Within PBE, monoclinic BiGa<sub>2</sub>N<sub>3</sub> [Cm] is found to have an electron band mass of 0.43 mₑ.

In the lab, YAlO3 (P63/mmc) shows a volume of 12.34 Å³/atom (diffraction). Within MACE-MPA-0 (machine-learned potential), rhombohedral YAlO<sub>3</sub> [R-3c] is found to have an average volume per atom of 10 Å³/atom.

orthorhombic PtAg<sub>3</sub> [Cmmm] was studied in revPBE, where its formation energy equals 0.0 eV per atom.

rhombohedral MgRe<sub>4</sub>O<sub>8</sub> [R-3m] was studied in SevenNet-l3i5 (machine-learned potential) (remark: doubtful: it relaxed to a cell whose proportions differ from the given one's by over 8%), where its C<sub>44</sub> equals 62.20 GPa, its Poisson's ratio (Voigt–Reuss–Hill average) equals 0.323, its longitudinal sound velocity v<sub>l</sub> (polycrystalline) equals 4.831 km s⁻¹, its polycrystalline transverse sound velocity equals 2.472 km s⁻¹ and its Debye characteristic temperature from elastic data equals 372.5 K.

Within PBE, monoclinic Bi<sub>3</sub>V<sub>3</sub>N<sub>8</sub> [Pm] (-1.6% [100] uniaxial strain) is found to have a d<sub>max</sub> from Bi to its first coordination shell of 2.313 angstrom and a mean ε<sub>trans</sub> of 0.329 %.

Within PBEsol, trigonal Hg<sub>3</sub>SeTe<sub>2</sub> [P3m1] (-3.6% [0001] uniaxial strain) is found to have a mean ε<sub>trans</sub> of 1.103 %.

As measured, Ni3Mn (Pm-3m) has a volume of 11.60 Å³/atom (diffraction). Within MS2, L12 Ni3Mn [Pm-3m] is found to have an average volume per atom of 11 Å³/atom.

Within HSE06, rhombohedral ScInGa<sub>2</sub>O<sub>6</sub> [R3] (+0.8% equibiaxial strain in (0001)) is found to have a calculated band-gap energy of 4.1 eV.

Within LDA, cubic Rh [Fd-3m] is found to have a net magnetic moment μ of 0.0 Bohr magnetons per atom.

rhombohedral PdNiSi<sub>4</sub> [R-3m] was studied in MACE-MPA-0 (machine-learned potential) (remark: doubtful: it relaxed to a cell whose proportions differ from the given one's by over 8%), where its Hill shear modulus equals 31.36 GPa, its E<sub>Hill</sub> equals 87.84 GPa, its C<sub>11</sub> equals 171.2 GPa, its C<sub>12</sub> equals 116.2 GPa, its C<sub>13</sub> equals 141.0 GPa and its C<sub>33</sub> equals 218.1 GPa.

monoclinic Mn<sub>2</sub>AlSb [P2<sub>1</sub>] was studied in PBE, where its average volume per atom equals 15 Å³/atom.

tetragonal RuCoSi<sub>2</sub> [P4/mmm] was studied in PBE, where its mean density of states in a window of roughly ±0.2 eV centred on E<sub>F</sub> equals 0.479 states/eV per atom, its mean Fermi velocity ⟨v<sub>F</sub>⟩ equals 3.820 10⁵ m/s, its Hill shear modulus equals 76.88 GPa, its E<sub>Hill</sub> equals 207.4 GPa, its C<sub>11</sub> equals 355.1 GPa and its C<sub>12</sub> equals 182.2 GPa.